rVV10 run on CO2 phase III, under an applied pressure of 0.5 GPa finished: atomic volume = 13 Å3/atom [measured: CO2 (Pa-3) at ambient pressure: volume 14.82 Å³/atom (150 K, diffraction)]